Simulation summary

compound	space group	case	theory	cell volume per atom [Å^3/atom]	experimental value
VN	#186	-	GGA-PBE	10.7	VN (Fm-3m): volume = 8.82 Å³/atom (293 K, diffraction)
NaH₂As₃O₉	#2	biaxially strained by -0.5% in the (001) plane	GGA-PBEsol	11.6	unstrained NaH2As3O9 (P-1): volume = 11.56 Å³/atom (diffraction)
Ta3SbO10	Pm	-0.8% uniaxial strain along [100]	GGA-PBEsol	16.5	-
Th₅Sb₃	#193	under 4 GPa pressure	r2SCAN meta-GGA	29.4	-
fcc Cu	-	-	GGA-PBE	12.2	volume = 11.81 Å³/atom (diffraction)
MoP	P63/mmc	+3% uniaxial strain along [1-100]	PET-OMAD-S (machine-learned potential)	14.3	unstrained MoP (P-6m2): volume = 14.35 Å³/atom (diffraction)
8H-SiC	P63mc	-4.5% uniaxial strain along [0001]	PET-OMAD-S (machine-learned potential)	10.0	unstrained SiC (8-layer polytype, P63mc): volume = 10.34 Å³/atom (diffraction)
InAlN₂	#8	-1.5% [010] uniaxial strain	GGA-PBEsol	12.7	-
AuPb₄	#68	starting from the Ccca structure	SevenNet-l3i5 (machine-learned potential)	29.6	-
BiSb	#160	-	GGA-PBEsol	32.1	-
HfZrO₄	#14	-	GGA-PBEsol	12.6	-
BaPbTi₂O₆	#123	-	GGA-PBEsol	12.4	-
γ-Si₃N₄	-	under 1.5 GPa pressure	PET-OMAD-S (machine-learned potential)	8.3	Si3N4 (P63/m) at ambient pressure: volume = 10.40 Å³/atom (295 K, diffraction)
Ga₃PAs₂	#44	-	BLYP	24.0	-
SiO₂	#5	biaxially strained by +0.75% in the (001) plane	non-SCC DFTB (tight binding)	16.4	unstrained SiO2 (P3121): volume = 12.62 Å³/atom (diffraction)
TlGaSeTe	#160	-	PBE+D3(BJ)	30.0	-
HfNbTi₂O₈	#35	-	SevenNet-0 (machine-learned potential)	11.6	-
K₃PBr₆	#225	under 1 GPa pressure	GGA-PBE	34.7	-
reidite (ZrSiO4)	I41/a	-	PET-OMAD-S (machine-learned potential)	9.8	volume = 9.81 Å³/atom (diffraction)
Sr₃GeSe	#156	-	MACE-MPA-0 (machine-learned potential)	36.0	-
GaAl₂Sb₃	#156	-	PBE+D3	29.7	-
Zr₂I₃Br₃	#6	under 0.5 GPa pressure	PBE+D3(BJ)	32.5	-
Ru7Co	Pmmm	-	GGA-PBE	13.5	-
CaHfH₆	#12	-	DFT-LDA	7.4	-
Sn₂SeS	#26	-	rev-vdW-DF2	26.0	-
Ti₄Al₂CO	#164	-	GGA-PBE	13.6	-
MnCo₃	#12	-	GGA-PBE	10.9	-
L12 CuAu₃	-	-	WC	15.9	volume = 15.76 Å³/atom (diffraction)
LaBiAl₂O₆	#155	biaxially strained by -1.5% in the (0001) plane	GGA-PBE	10.9	-
BAlAs₂	#31	-	GGA-PBE	18.3	-
NaLiTa₂O₆	#146	+1.5% [0001] uniaxial strain	MACE-MPA-0 (machine-learned potential)	11.8	-
SnGe₃	#164	biaxially strained by +4.5% in the (0001) plane	GFN1-xTB (tight binding)	28.0	-